Calculated properties

[r²SCAN+SOC] WHf3C4(010) surface in C2/m, 8.0 Å thick layer: E_vac − E_F = 3.47 eV
[HISS] HCoOCl in P63mc: largest atomic spin magnetic moment = 2.722 μ_B
[r²SCAN+SOC] SrLi2AsH(100) surface in Cmcm, 6.3 Å thick layer: computed direct band gap = 1.714 eV
[HSE06 hybrid DFT] SnWS4, 2D slab (remark: doubtful): E_vac − E_F = 6.24 eV
[DFT (PBEsol)] Cd3ZnSTe3 in R3m: lowest Γ-point phonon frequency excluding acoustic modes (imaginary reported as negative) = 24.41 1/cm
[DFT (PBEsol)] Ca5PdAg4 in P4/mmm, (110) surface, 10.2 Å film: surface energy σ = 0.67 J/m2
[AM05] La8As4PSe3 in R-3m, Y dopant on a La site (next to 3 As and 3 Se), substituted fraction x = 1/16 (remark: doubtful: it includes the strain energy of another functional's geometry): substitution energy = 0.16 eV
[DFT (PBEsol)] CoRu2(11-20) surface in P-6m2, 7.9 Å thick layer: E_vac − E_F = 4.49 eV
[PBEsol+U] tetragonal spinel V2MnO4 in I4_1/amd, Pb dopant on a vanadium site, substituted fraction x = 1/8 (remark: not the ground state; doubtful: the cells may differ in a second way, such as a distortion that only some of them made, so their differences needn't come from the stated change): mean density of states in a window of roughly ±0.4 eV centred on E_F = 0.205 states/eV per atom
[PET-MAD-S 1.6 (machine-learned potential)] In12C2PN3 in P1: isotropic shear modulus μ (Hill approximation) = 27.62 GPa, polycrystalline Young's modulus (Hill) = 74.00 GPa, maximum zone-centre vibrational frequency of the computational cell = 467.6 1/cm, mixing enthalpy with respect to C2/m In6CN2 and C2/m In6CP2 = 23.75 meV per atom, Voigt-Reuss-Hill Poisson ratio ν_VRH = 0.339, aggregate compressional wave velocity V_P = 3.918 km/s
[r2SCAN meta-GGA] GaCdAgTe3 in Cm, Au dopant on an Ag site, substituted fraction x = 1/6: computed energy separation between the highest filled and lowest empty states = 0.184 eV
[r2SCAN meta-GGA] Ga2NbTa2(100) surface in P4/mbm, 3.4 Å thick layer: surface energy σ = 2.66 J/m2
[HSE12] Ti3NbHfC5 in R3m, neutral H at an interstitial site, supercell of 40 atoms: mean density of states in a window of roughly ±0.4 eV centred on E_F = 0.162 states/eV per atom
[DFT (PBEsol)] Pd5FeSb in P4/mmm: length of lattice vector a = 3.911 Å, unit-cell edge length c = 7.327 Å
[r2SCAN meta-GGA] Ca4GeS5 in I4: volume per atom = 22.9 A^3/atom
[MS1] GeSi4(001) surface in I4_1/amd, 20.5-Å-thick slab passivated with hydrogen: ionisation energy = 5.03 eV
[rev-vdW-DF2] Ge2SeTe in Pmc2_1: volume per atom = 26.1 A^3/atom
[DFT (PBEsol)] Bi2Ag3CuO6 in Pc: mass per unit volume = 8.529 g/cc, nearest-neighbor distance averaged over all atoms = 2.076 Å, length of lattice vector a = 5.969 Å, lattice constant b = 6.026 Å, unit-cell edge length c = 11.08 Å, lattice angle β of the conventional cell = 118.3 degrees
[DFT (PBEsol)] Cu4Co3 in I4mm (remark: without LO-TO splitting): highest phonon wavenumber at q = 0 (without LO–TO splitting) = 276 1/cm
[HSE03] Al3InAs3Sb in P3m1: computed largest spacing between adjacent energy levels near the Fermi level = 0.920 eV, computed energy separation between the highest filled and lowest empty states = 0.920 eV
[r2SCAN meta-GGA] AlGa2N2P(100) surface in Imm2, 5.1 Å thick layer: ionisation energy = 5.56 eV
[HSE06 hybrid DFT] Al2Li2SeTe3 in C2: m_e* = 0.35 m_0
[r²SCAN+rVV10] ScCd3InO6 in R3m, Na substituting for Cd (site 2 of 3), 1 in 12: substitution energy = 1.00 eV
[HSE06 hybrid DFT] Zr2HfN3 in P-6m2, neutral vacancy on the Zr sublattice (site 3 of 3), supercell of 48 atoms: mean density of states in a window of roughly ±0.4 eV centred on E_F = 0.208 states/eV per atom
[HSE06 hybrid DFT] PtTe5, (100) thin film, thickness ≈ 10 Å: E_vac − E_F = 4.87 eV
[DFT (PBEsol)] SrLa2P in R3m: lowest Γ-point phonon frequency excluding acoustic modes (imaginary reported as negative) = 28.54 1/cm
[DFT (PBEsol)] M'-type yttrium tantalate, Se dopant on an O site (4-fold site), x_Se = 6.25%: computed largest spacing between adjacent energy levels near the Fermi level = 3.202 eV, computed energy separation between the highest filled and lowest empty states = 3.202 eV; vs measured: undoped YTaO4 (P2/c): band gap 5.1 eV (powder, absorption edge and luminescence excitation)
[rev-vdW-DF2] TiHfSe4 in C2/m, 2D slab, thickness 1 layer: E_vac − E_F = 5.47 eV
[DFT (PBEsol)] Rb2TiCl4Br2 in I4/mmm, (100) surface, 7.1 Å film: computed direct band gap = 1.978 eV
[DFT (PBEsol)] SnNi2Sb(100) surface in Pmmn, 11.9 Å thick layer: surface energy σ = 1.35 J/m2
[r2SCAN meta-GGA] VRbCl6(010) surface in C2/m, 6.9 Å thick layer: nearest-neighbor distance averaged over all atoms = 2.395 Å, film thickness (nucleus to nucleus) = 6.806 Å, closest atom–atom distance = 2.230 Å
[DFT (PBEsol)] Ni2Y4Si3Ge in Cm (remark: doubtful: the run may have ended in a false, metastable or unconverged electronic or spin state): spin polarization P close to the Fermi level = 0.65 %, largest atomic spin magnetic moment = 0.018 μ_B